Simulation summary

crystal; symmetry; case; theory; remark; result; experimental value
CuPt; No. 187; -; DFT (PBEsol); -; calculated E_gap 0.00 eV; -
WTeO₃Se₃; No. 35; at 2 gigapascals; DFT (PBE); -; average DOS within approximately ±0.2 eV of the Fermi level 0.621 states/eV per atom; -
beta-SnS; Cmcm; -; DFT (PBEsol); -; "lattice parameter a 4.035 angstrom; unit-cell parameter b 11.28 angstrom; c lattice constant 4.034 angstrom; calculated density 5.455 g cm⁻³; average nearest-neighbor distance 2.589 angstrom; shortest Sn nearest-neighbour distance 2.589 angstrom"; SnS (orthorhombic, Pnma): density = 5.08 g/cm³
RbVRe₂O₈; No. 164; -; PBE+U; -; magnetic moment 0.17 μB per atom; -
Fe₂Pt₃Pd₃; No. 99; -; EAM (force field); -; "elastic stiffness constant C44 95.68 GPa; ν_VRH 0.361; polycrystalline longitudinal sound velocity 4.622 km s⁻¹; transverse acoustic velocity vT in polycrystalline form 2.153 km s⁻¹; elastic-constant Debye temperature TD 300.3 K"; -
B₁₃C₂; No. 166; biaxially strained by +0.75% in the (101̄0) plane; MACE-MPA-0 (machine-learned potential); -; "strain energy per atom 0.954 meV per atom; average in-plane stress (tensile positive) 2.737 GPa"; -
LaMnSO₆; No. 15; -; PBE+U; -; maximum spin magnetic moment on a single atom 3.860 μB; -
Mn₂OSe; No. 115; -; mBJ; doubtful; hole effective mass mh* harmonically averaged over directions 0.505 m_e; -
CaMg14W; P-6m2; -; r2SCAN meta-GGA; -; average DOS within approximately ±0.4 eV of the Fermi level 0.570 states/eV per atom; -
In₃GaO₆; No. 146; biaxially strained by -1.6% in the (0001) plane; DFT (PBEsol); -; "strain energy per atom 7.078 meV per atom; average in-plane stress (tensile positive) -5.693 GPa"; -
Ag₂InSn; No. 156; biaxially strained by +2% in the (0001) plane; DFT (PBEsol); -; "strain energy per atom 4.042 meV per atom; average in-plane stress (tensile positive) 1.586 GPa"; -
NbMo3Se4Te4; P3m1; -; PET-OMat-S (machine-learned potential); doubtful: it includes the strain energy of another functional's geometry; heat of formation -0.47 eV per atom; -
V₄C₃N; No. 221; -; DFT (PBEsol); -; "calculated density 6.082 g cm⁻³; average nearest-neighbor distance 2.054 angstrom; lattice parameter a 4.108 angstrom; average distance from the V site to its 6 nearest neighbors 2.054 angstrom"; -
Fe2Co3Pt7Ni2; P4mm; -; SevenNet-0 (machine-learned potential); -; "elastic stiffness constant C44 73.84 GPa; ν_VRH 0.365; polycrystalline longitudinal sound velocity 4.324 km s⁻¹; transverse acoustic velocity vT in polycrystalline form 1.991 km s⁻¹; elastic-constant Debye temperature TD 280.2 K"; -
CuZnSSe; No. 156; biaxially strained by -2% in the (101̄0) plane; SevenNet-l3i5 (machine-learned potential); -; mean atomic volume 20.1 Å³ per atom; -
Ba₂HfPbO₆; No. 123; -; DFT (PBE); -; "calculated density 8.064 g cm⁻³; average nearest-neighbor distance 2.286 angstrom; lattice parameter a 4.272 angstrom; c lattice constant 8.533 angstrom; average distance from the Hf site to its 6 nearest neighbors 2.111 angstrom"; -
CoCu; No. 187; -; MEAM (force field); -; mean atomic volume 11.6 Å³ per atom; -
TiTaNbCo₉; No. 38; uniaxial [100] strain of -1%; DFT (PBE); doubtful: the cells may be in different spin or electronic states, so their differences needn't come from the stated change; "calculated density 10.03 g cm⁻³; average lateral strain -0.002 %"; -
Na₂VMo₂O₈; No. 2; -; PBE+U; -; "lattice parameter a 5.184 angstrom; unit-cell parameter b 5.903 angstrom; c lattice constant 6.266 angstrom"; -
B2 PdAl; No. 221; at 20 gigapascals; MEAM (force field); without LO-TO splitting; ω_max(Γ) 309 cm⁻¹; -
ZrSnS₄; -; free-standing 2D crystal; DFT-LDA; -; valence band maximum below the vacuum level 6.63 eV; -
Hf₃CN₂; No. 182; biaxially strained by +2.4% in the (0001) plane; DFT (PBE); -; calculated E_gap 0.00 eV; -
HfTi₃Si₃Ge; No. 6; -; DFT (PBEsol); -; average distance from the Hf site to its 12 nearest neighbors 2.926 angstrom; -
TiVSi₂; No. 47; -; DFT-LDA; -; lowest q = 0 optical phonon frequency ν_opt (minus sign if imaginary) 86.56 cm⁻¹; -
La2ScRuO6; P4/mmm; -; DFT (PBEsol); doubtful; "spin polarization P close to the Fermi level -22.57 %; maximum spin magnetic moment on a single atom 0.515 μB"; -
Pb₃S₂Se; No. 139; -; DFT (PBE); -; calculated direct gap Eg,dir 0.436 eV; -
CuBr; F-43m; on the lattice of CuCl; DFT (PBE); -; bulk modulus 93 GPa; CuBr (F-43m): bulk modulus = 36.6 GPa (powder, high-pressure neutron diffraction)
body-centered cubic niobium; -; -; GFN1-xTB (tight binding); -; mean atomic volume 19.1 Å³ per atom; volume = 17.98 Å³/atom (diffraction)
MgZnSe₂; No. 115; -; DFT (PBEsol); without LO-TO splitting; ω_max(Γ) 304 cm⁻¹; -
Hf₃ZrN₄; No. 221; -; revPBE; -; heat of formation -1.59 eV per atom; -
In₃GaTe₄; No. 97; biaxially strained by +3% in the (001) plane; PET-MAD-S 1.6 (machine-learned potential); -; "strain energy per atom 6.930 meV per atom; average in-plane stress (tensile positive) 1.108 GPa"; -
TiMo₃N₄; No. 12; -; PET-OMAD-S (machine-learned potential); -; mean atomic volume 9.7 Å³ per atom; -